Calculated properties

HSE06 gives cubic YCd2 (space group Fd-3m) (remark: doubtful: it includes the strain energy of another functional's geometry) a heat of formation of -0.34 eV/atom.
GGA-PBEsol predicts that tetragonal AlHfC2 (space group P4/mmm) (-1.2% uniaxial strain along [001]) (remark: without LO-TO splitting) has a maximum zone-center phonon frequency (no LO-TO splitting) of 686 cm⁻¹.
GGA-PBEsol predicts that ScAuO2 (space group P63/mmc) has a directionally averaged hole effective mass (harmonic mean) of 0.606 m_0.
SevenNet-l3i5 (machine-learned potential) predicts that VNi (space group P21/m) (+0.8% uniaxial strain along [010]) (remark: without LO-TO splitting) has a maximum zone-center phonon frequency (no LO-TO splitting) of 274 cm⁻¹.
GGA-PBEsol predicts that tetragonal NaCs2SbSe4 (space group I-42m) (remark: without LO-TO splitting) has a maximum zone-center phonon frequency (no LO-TO splitting) of 244 cm⁻¹.
r²SCAN predicts that monoclinic AlIn5NP5 (space group Cm) has a nearest-neighbor distance averaged over In atoms of 2.346 angstrom.
r²SCAN predicts that InGaAlSb3 (space group Cc) has a highest Gamma-point phonon wavenumber of the calculated cell of 311.4 cm⁻¹.
TASK predicts that monoclinic Sn4S3Te (space group C2/m) (remark: doubtful: the gap is so narrow that the bands may be inverted) has a directionally averaged hole effective mass (harmonic mean) of 0.069 m_0.
GGA-PBEsol predicts that BeCN2 (space group I-42d) (at 12 GPa) has a calculated VBM–CBM gap of 4.00 eV.
GGA-PBEsol gives trigonal Au2YAs2 (space group P-3m1) an average volume per atom of 20.9 Å³ per atom.
HSE06 gives hexagonal Zn3Rh2IrZr3 (space group P-62m) an average volume per atom of 16.7 Å³ per atom.
rSCAN gives tetragonal Al3Cu2Rh (space group P4/mmm) a DOS near EF (about ±0.2 eV) of 0.331 states/eV per atom.
r²SCAN gives hexagonal RhTaP (space group P-62m) a DOS near EF (about ±0.2 eV) of 0.497 states/eV per atom.
HSE06 gives orthorhombic BiCdBa2As (space group Cmc21) an electron effective mass m* of 0.11 m_0.
GGA-PBEsol predicts that cubic plumbous fluoride (space group Fm-3m) has a calculated minimum vertical band gap of 4.454 eV. As measured, it has a band gap of 5.84 eV (298 K, reflectance).
GGA-PBEsol gives trigonal Pd2ZrO6 (space group P-31m) (+0.5% uniaxial strain along [1-100]) a lowest Γ-point phonon frequency excluding acoustic modes (imaginary reported as negative) of 192.8 cm⁻¹.